DFT results

compound	symmetry	case	measured	method	volume per atom [Å³ per atom]
MgCd2ZnO4	Cm	-	-	PBEsol	13.8
Cd2InN	#166	-	-	HSE03	19.1
alpha-Ta2C	#164	-	volume = 13.77 Å³/atom (293 K, diffraction)	GAM	13.6
La3SnO	#221	under biaxial strain of -1.6% in the (001) plane	-	AM05	24.3